First-principles data

According to SevenNet-l3i5 (machine-learned potential), MnGeO4 (Cmmm) (remark: not the ground state) has a G$_H$ of 101.7 GPa and a VRH-averaged elastic modulus E of 265.7 GPa.
According to PBE+D3(BJ), Sb$_2$Te$_3$ (R$\bar{3}$m, no. 166) has a G$_H$ of 26.42 GPa, a VRH-averaged elastic modulus E of 65.08 GPa, a second-order elastic constant C$_{11}$ of 82.17 GPa, a second-order elastic constant C$_{12}$ of 18.87 GPa, a second-order elastic constant C$_{13}$ of 28.08 GPa and a second-order elastic constant C$_{33}$ of 53.24 GPa. In experiments on it, the shear modulus is 18 GPa (polycrystal, 300 K, resonant ultrasound) and the Young's modulus is 45 GPa (polycrystal, 300 K, resonant ultrasound).
According to PET-OMat-S (machine-learned potential), O$_2$Ti-II (Pbcn, no. 60) has a G$_H$ of 78.77 GPa, a VRH-averaged elastic modulus E of 208.9 GPa, a Poisson's ratio ν$_H$ in the Hill approximation of 0.326, a longitudinal sound speed in the polycrystalline material of 8.522 km/s, a polycrystalline shear wave velocity of 4.329 km/s and a Debye temperature from elastic wave velocities of 659.3 K. When O2Ti (phase not stated) is measured, the shear modulus is 111.5 GPa (ceramic, pore-free), the Young's modulus is 280 GPa (typical, dense ceramic), the Poisson's ratio is 0.28 (polycrystal, 298 K) and the Debye temperature is 760 K (calorimetric, low-temperature limit). When O2Ti (rutile, P42/mnm) is measured, the longitudinal speed of sound is 9.21 km/s and the transverse speed of sound is 5.4 km/s (single crystal).
According to DFT (LDA), Se (P3$_1$21, no. 152) has a G$_H$ of 28.16 GPa, a VRH-averaged elastic modulus E of 70.12 GPa, a second-order elastic constant C$_{11}$ of 65.48 GPa, a second-order elastic constant C$_{12}$ of 18.33 GPa, a second-order elastic constant C$_{13}$ of 41.77 GPa and a second-order elastic constant C$_{33}$ of 113.4 GPa. In experiments on it, the shear modulus is 9 GPa, the Young's modulus is 23.4 GPa (trigonal, isotropic value calculated from elastic data), the C11 is 18.7 GPa (hexagonal, single crystal, 300 K), the C12 is 7.1 GPa (hexagonal, single crystal, 300 K), the C13 is 26.2 GPa (hexagonal, single crystal, 300 K) and the C33 is 74.1 GPa (hexagonal, single crystal, 300 K).
According to EAM (force field), FeCoPd (P3m1) has a G$_H$ of 52.78 GPa, a VRH-averaged elastic modulus E of 143.1 GPa, a second-order elastic constant C$_{11}$ of 263.9 GPa, a second-order elastic constant C$_{12}$ of 130.5 GPa, a second-order elastic constant C$_{13}$ of 106.0 GPa and a second-order elastic constant C$_{33}$ of 275.0 GPa.
At the SevenNet-0 (machine-learned potential) level, CoCuSn$_2$ (Pnnm, no. 58) shows a G$_H$ of 28.03 GPa and a VRH-averaged elastic modulus E of 76.60 GPa.
According to SevenNet-0+D3(BJ) (machine-learned potential), wurtzite CdTe (P63mc) has a G$_H$ of 8.24 GPa, a VRH-averaged elastic modulus E of 23.12 GPa, a second-order elastic constant C$_{11}$ of 49.99 GPa, a second-order elastic constant C$_{12}$ of 36.15 GPa, a second-order elastic constant C$_{13}$ of 31.28 GPa and a second-order elastic constant C$_{33}$ of 62.39 GPa. When CdTe (F-43m) is measured, the shear modulus is 13.9 GPa (polycrystal) and the Young's modulus is 36.5 GPa.
At the DFT-PBE level, LaLuGa2O6 (P4/mmm) shows a G$_H$ of 89.13 GPa, a VRH-averaged elastic modulus E of 229.7 GPa, a second-order elastic constant C$_{11}$ of 306.6 GPa, a second-order elastic constant C$_{12}$ of 125.7 GPa and a second-order elastic constant C$_{13}$ of 111.4 GPa.
According to DFT-PBE, hexagonal diamond Si (P63/mmc) has a G$_H$ of 64.06 GPa, a VRH-averaged elastic modulus E of 154.6 GPa, a second-order elastic constant C$_{11}$ of 183.6 GPa, a second-order elastic constant C$_{12}$ of 46.63 GPa and a second-order elastic constant C$_{13}$ of 30.79 GPa. When Si (Fd-3m) is measured, the shear modulus is 68.1 GPa (treated as isotropic solid) and the Young's modulus is 160 GPa (roughly).
According to PBEsol+D3, ZnO (F-43m) has a G$_H$ of 18.64 GPa, a VRH-averaged elastic modulus E of 53.42 GPa, a second-order elastic constant C$_{44}$ of 44.27 GPa, a polycrystalline shear wave velocity of 1.796 km/s and a Debye temperature from elastic wave velocities of 267.9 K. In the lab, ZnO (P63mc) shows a Young's modulus of 116 GPa (ceramic, 298 K, 1.8% porosity) and a transverse speed of sound of 2868 m/s, or 2.868 km/s (ceramic, conventionally sintered, extrapolated to zero porosity, ultrasonic velocity). In the lab, ZnO (wurtzite, P63mc) shows a shear modulus of 45 GPa. In the lab, ZnO (zincite, P63mc) shows a Debye temperature of 410 K (from elastic constants).
At the SevenNet-0 (machine-learned potential) level, BiK$_2$S$_6$Ta (P4/mmm, no. 123) shows a G$_H$ of 18.27 GPa, a VRH-averaged elastic modulus E of 47.54 GPa, a second-order elastic constant C$_{11}$ of 90.98 GPa, a second-order elastic constant C$_{12}$ of 27.02 GPa, a second-order elastic constant C$_{13}$ of 11.23 GPa and a second-order elastic constant C$_{33}$ of 79.92 GPa.
At the PBE+D3(BJ) level, gamma-InSe (R3m, no. 160) shows a G$_H$ of 14.88 GPa, a VRH-averaged elastic modulus E of 37.72 GPa, a second-order elastic constant C$_{11}$ of 63.83 GPa, a second-order elastic constant C$_{12}$ of 20.43 GPa and a second-order elastic constant C$_{13}$ of 13.53 GPa.
According to EAM (force field), Fe2CoPt3Ni2 (Pmm2) has a G$_H$ of 53.48 GPa and a VRH-averaged elastic modulus E of 147.2 GPa.
According to MACE-MPA-0 (machine-learned potential), Zn2GaAl3O8 (R-3m) has a G$_H$ of 90.41 GPa, a VRH-averaged elastic modulus E of 233.1 GPa, a second-order elastic constant C$_{11}$ of 325.5 GPa, a second-order elastic constant C$_{12}$ of 121.3 GPa, a second-order elastic constant C$_{13}$ of 102.7 GPa and a second-order elastic constant C$_{33}$ of 353.4 GPa.
According to PET-OMAD-S (machine-learned potential), Nb4C3N (Pm-3m) has a G$_H$ of 139.8 GPa, a VRH-averaged elastic modulus E of 357.9 GPa, a second-order elastic constant C$_{11}$ of 569.4 GPa, a second-order elastic constant C$_{12}$ of 122.7 GPa, a second-order elastic constant C$_{44}$ of 101.2 GPa and a Poisson's ratio ν$_H$ in the Hill approximation of 0.280.
At the PET-OMat-S (machine-learned potential) level, As$_4$CHf$_4$ (I4/mmm, no. 139) shows a G$_H$ of 14.34 GPa, a VRH-averaged elastic modulus E of 40.72 GPa, a second-order elastic constant C$_{11}$ of 135.8 GPa, a second-order elastic constant C$_{12}$ of 76.39 GPa, a second-order elastic constant C$_{13}$ of 56.34 GPa and a second-order elastic constant C$_{33}$ of 118.8 GPa.
At the PET-OMAD-S (machine-learned potential) level, rocksalt LaTe shows a G$_H$ of 14.77 GPa, a VRH-averaged elastic modulus E of 41.69 GPa, a second-order elastic constant C$_{11}$ of 164.4 GPa, a second-order elastic constant C$_{12}$ of 35.54 GPa and a second-order elastic constant C$_{44}$ of 1.69 GPa.
According to PBE+D3(BJ), Mo4S2Se3Te3 (P3m1) has a G$_H$ of 40.53 GPa, a VRH-averaged elastic modulus E of 97.38 GPa, a second-order elastic constant C$_{11}$ of 175.0 GPa, a second-order elastic constant C$_{12}$ of 37.51 GPa, a second-order elastic constant C$_{13}$ of 13.88 GPa and a second-order elastic constant C$_{33}$ of 67.45 GPa.
According to MACE-MPA-0 (machine-learned potential), Ba2ScBiO6 (P4/mmm) has a G$_H$ of 66.68 GPa, a VRH-averaged elastic modulus E of 165.5 GPa, a second-order elastic constant C$_{11}$ of 216.9 GPa, a second-order elastic constant C$_{12}$ of 47.17 GPa, a second-order elastic constant C$_{13}$ of 53.38 GPa and a second-order elastic constant C$_{33}$ of 217.7 GPa.
At the PET-OMAD-S (machine-learned potential) level, InN (F$\bar{4}$3m, no. 216) shows a G$_H$ of 51.67 GPa, a VRH-averaged elastic modulus E of 136.9 GPa, a second-order elastic constant C$_{11}$ of 169.7 GPa, a second-order elastic constant C$_{12}$ of 110.9 GPa and a second-order elastic constant C$_{44}$ of 75.34 GPa.
According to PET-OMat-S (machine-learned potential), PtCoNi2Si2 (P3m1) has a G$_H$ of 57.00 GPa, a VRH-averaged elastic modulus E of 156.9 GPa, a second-order elastic constant C$_{11}$ of 322.1 GPa, a second-order elastic constant C$_{12}$ of 217.0 GPa, a second-order elastic constant C$_{13}$ of 147.5 GPa and a second-order elastic constant C$_{33}$ of 264.5 GPa.
At the DFT (LDA) level, ordered W$_{0.5}$Mo$_{0.5}$Se$_2$ (P$\bar{6}$m2, no. 187) shows a G$_H$ of 41.98 GPa, a VRH-averaged elastic modulus E of 100.2 GPa, a second-order elastic constant C$_{11}$ of 202.3 GPa, a second-order elastic constant C$_{12}$ of 42.87 GPa and a second-order elastic constant C$_{13}$ of 13.39 GPa.
At the SevenNet-0 (machine-learned potential) level, full-Heusler Co$_2$SnTi shows a G$_H$ of 15.00 GPa, a VRH-averaged elastic modulus E of 43.67 GPa, a second-order elastic constant C$_{11}$ of 165.6 GPa, a second-order elastic constant C$_{12}$ of 162.7 GPa, a second-order elastic constant C$_{44}$ of 43.27 GPa and a Poisson's ratio ν$_H$ in the Hill approximation of 0.456.
At the SevenNet-0 (machine-learned potential) level, Mo$_2$N$_3$W (C2/m, no. 12) shows a G$_H$ of 134.9 GPa and a VRH-averaged elastic modulus E of 360.2 GPa.